Simulation summary

Crystal, Space group, Case, expt., Theory, Remark, Result
In₂SbTe, "P4/mmm, #123", -, -, DFT (PBEsol), -, density of states within about 0.2 eV of the Fermi level 0.332 states/eV per atom; mean Fermi velocity 10.06 10⁵ m/s; shear modulus (Hill average) 23.88 GPa; Young's modulus (Hill average) 62.35 GPa; elastic constant C11 78.65 GPa; elastic constant C12 54.04 GPa
Cs₂RbInI₄, "P2/m, #10", "Br_I center (next to 3 Cs, 1 In and 2 Rb), 1-in-16 replacement", -, MACE-MPA-0+D3(BJ) (machine-learned potential), -, substitution energy -0.45 eV
Ti₂VSi₃, "Amm2, #38", "neutral Vac_Si center (site 2 of 3), cell size N_atoms = 36", -, DFT (r2SCAN), -, density of states within about 0.4 eV of the Fermi level 0.657 states/eV per atom
Co₇Ni, "Fm3̄m, #225", -, -, MEAM (force field), -, energy of mixing from Ni and Co in the Fm-3m structure -15.34 meV/atom; Poisson's ratio (Hill average) 0.308; longitudinal speed of sound in a polycrystal 6.135 km/s; transverse speed of sound in a polycrystal 3.234 km/s; elastic Debye temperature 483.6 K
AuCu₅AgIn₂, "Cm, #8", -, -, DFT (r2SCAN), -, density 10.54 g/cm³; mean distance to the nearest neighbour 2.655 Å; lattice constant a 8.410 Å; lattice constant b 3.995 Å; lattice constant c 8.246 Å; β of the conventional cell 104.2 °
Pt₃Ni₅, "C2/m, #12", "Pb_Pt center (site 2 of 2), 1-in-9 replacement", -, hybrid DFT (HSE06), "doubtful: the run may have ended in a false, metastable or unconverged electronic or spin state", density of states within about 0.4 eV of the Fermi level 0.299 states/eV per atom; spin polarisation near the Fermi level -19.67 %; net spin moment of the cell 16.9 μB; largest spin moment on one atom 1.224 μB
TiNiAl₂, "P3m1, #156", "neutral Al_Ti center, cell size N_atoms = 36", -, DFT (PBEsol), -, density of states within about 0.4 eV of the Fermi level 0.638 states/eV per atom
HfZrSeTe3, Cm, "As substituting for Te (site 2 of 3), 1 in 18", -, HSE06+D3(BJ), -, density of states within about 0.4 eV of the Fermi level 0.134 states/eV per atom
Rh₅Pt₃ (1 1 0) surface, "P4/mmm, #123", slab thickness = 3.8 Å, -, DFT (PBEsol), -, density of states within about 0.2 eV of the Fermi level 1.919 states/eV per atom
Al5As2Sb3, Cm, -, -, DFT (PBEsol), -, formation energy -0.22 eV/atom
KCu₃Se₂, "C2/m, #12", -, -, SCAN+rVV10, -, calculated widest gap near the Fermi level 0.308 eV; calculated gap between filled and empty levels 0.308 eV
MoCo₃Al₂ (1 0 1) surface, "P4/mmm, #123", slab thickness = 7.9 Å, -, DFT (PBEsol), -, work function 4.25 eV
AlCl₃, "R3̄, #148", "freestanding sheet, N = 2 layers", -, HSE06+D3, -, electron effective mass 1.24 m_e
TaNb2VN4, P3m1, "(11-20) surface, 7.2 Å film", -, DFT (r2SCAN), doubtful, work function 4.14 eV
IrO₂, "P4₂/mnm, #136", "Pd_Ir center, 1-in-8 replacement", -, BLYP, doubtful: it includes the strain energy of another functional's geometry, substitution energy 1.38 eV
La₂Pt₃AgGe₄, "C222, #21", "Ga_Ge center (site 3 of 3), 1-in-12 replacement", -, DFT (r2SCAN), -, density of states within about 0.4 eV of the Fermi level 0.443 states/eV per atom
Cd5Se3Te2, R3m, "(010) surface, 8.8 Å film", -, hybrid DFT (HSE06), -, electron affinity 3.91 eV
WTiC₂, "P31m, #157", -, -, MACE-MPA-0 (machine-learned potential), -, elastic constant C44 65.75 GPa; Poisson's ratio (Hill average) 0.408; longitudinal speed of sound in a polycrystal 6.045 km/s; transverse speed of sound in a polycrystal 2.384 km/s; elastic Debye temperature 357.4 K
Tl₂AlF₅, "I4mm, #107", -, Tl2AlF5 (Cmcm): volume 19.32 Å³/atom (diffraction), r2SCAN+rVV10, -, volume 18.2 Å³/atom
MgTaPt₂, -, "(110) surface slab, ≈12 Å thick, Mg → In substitution at the outermost Mg sites", -, hybrid DFT (HSE06), doubtful, density of states within about 0.2 eV of the Fermi level 0.378 states/eV per atom
Li2BaSiSTeSe2, Cm, -, -, DFT-LDA, -, volume 24.4 Å³/atom
LaY₅Al₄, "P4/mmm, #123", -, -, MACE-MPA-0 (machine-learned potential), -, bulk modulus 55 GPa
VNbO4, C2/c, "(110) surface, 8.8 Å film", -, r2SCAN+D3(BJ)-ATM, -, calculated band gap 0.37 eV
Zr₄AsSe₅, "C2/m, #12", -, -, r2SCAN+D3(BJ)-ATM, -, calculated band gap 0.00 eV